Calculations on SrCaSn2O6 (No. 123) with AM05 yield a lowest optical-branch frequency at the BZ center (negative for an imaginary mode) of -213.4 cm^-1.
In experiments on unstrained Rh (Fm-3m), the volume is 13.75 Å³/atom (diffraction). With OFR2, we obtain for elemental rhodium ((110) plane strained biaxially by +2%) a volume of 13.9 Å^3/atom.
With SevenNet-l3i5 (machine-learned potential), we obtain for AuPbTeF (No. 129) a volume of 23.0 Å^3/atom.
Calculations on TaRh (Pmma) with HSE (remark: doubtful: it includes the strain energy of another functional's geometry) yield a formation energy per atom of -0.59 eV atom⁻¹.
Calculations on W2CrMo (P4/mmm) with MACE-MPA-0 (machine-learned potential) yield a polycrystalline shear modulus in the Voigt-Reuss-Hill approximation of 138.7 GPa, a Young's modulus (Voigt–Reuss–Hill average) of 367.9 GPa, an elastic tensor component C11 of 541.0 GPa, an elastic tensor component C12 of 290.8 GPa, an elastic tensor component C13 of 236.0 GPa and an elastic tensor component C33 of 562.8 GPa.
With GGA-PBEsol, we obtain for MnPtSe4 (No. 12) a maximum spin magnetic moment on a single atom of 2.968 Bohr magnetons.
With r²SCAN, we obtain for magnesium orthostannate (No. 12) a shortest bond length from O to its first coordination sphere of 1.960 Å and a longest O–X distance (X = first-shell neighbor) of 2.126 Å.
Calculations on HfZr6In (No. 38) (-0.8% [001] uniaxial strain) with HSE yield a volume of 22.8 Å^3/atom.
With BLYP, we obtain for Cs2InH5 (No. 123) (uniaxially strained by +2% along [110], zero transverse strain) an average electron effective mass of 0.42 m0.
With GGA-PBEsol, we obtain for LiFeC2O6 (No. 148) (remark: not the ground state) a lowest optical-branch frequency at the BZ center (negative for an imaginary mode) of 183.9 cm^-1.
With r2SCAN+D3(BJ), we obtain for Bi2STe2 (No. 10) a formation energy per atom of -0.30 eV atom⁻¹.
With GGA-PBEsol, we obtain for zirconium monotelluride (No. 186) a computed bandgap energy of 0.00 eV.
Calculations on Mo4AuGeC2 (P-6m2) with r²SCAN yield a formation energy per atom of -0.03 eV atom⁻¹.
Calculations on Ca4P2ClI (R-3m) with r²SCAN yield a reciprocal of the direction-averaged inverse hole effective mass of 0.770 m0.
In the lab, FeSi (phase not stated) shows a saturation moment per atom of 0.1 μB (5 K, disordered alloy, per Fe atom, magnetisation measurements). Calculations on FeSi (P63/mmc) (started as wurtzite) with HSE yield a magnetization M of 1.13 μ_B/atom.
Calculations on Pd9NiSb2 (No. 123) with GGA-PBEsol yield a magnetization M of 0.10 μ_B/atom.
In the lab, GaTe0.5Se0.5 (alloy, monoclinic, C2/m) shows a band gap of 1.8 eV (nanostructure, photoluminescence). Calculations on Ga2TeSe (No. 186) ((0001) plane strained biaxially by +0.8%) with HSE06@PBE yield a computed minimum vertical band gap of 0.886 eV.
Calculations on Mg2HgZnS4 (No. 121) (strained +2.25% in shear between [100] and [001]) with HSE yield an average electron effective mass of 0.22 m0.
Experiment gives unstrained Pd3Sn (Pm-3m) a volume of 15.71 Å³/atom (diffraction). With GGA-PBEsol, we obtain for atokite (Pd3Sn) ((111) plane strained biaxially by -3%) a volume of 15.2 Å^3/atom.
With N12, we obtain for Nb10Mo (No. 12) (pressurized to 4 GPa) a N(E) within ~0.4 eV of E_F of 1.305 states/eV per atom.
Calculations on Ti3MnPt12 (No. 229) (cell parameters taken from MnCr3Pt12) with r²SCAN yield a magnetization M of 0.33 μ_B/atom.
With revTPSS, we obtain for Mg2Sc6O (Fm-3m) (-3% biaxial strain in the (110) plane) a N(E) within ~0.2 eV of E_F of 1.042 states/eV per atom.
With LDA, we obtain for Sn2BiSbTe5 (No. 36) (remark: doubtful: it includes the strain energy of another functional's geometry) a formation energy per atom of -0.05 eV atom⁻¹.
With PBEsol0, we obtain for OsSbP (Pmn21) a volume of 17.4 Å^3/atom.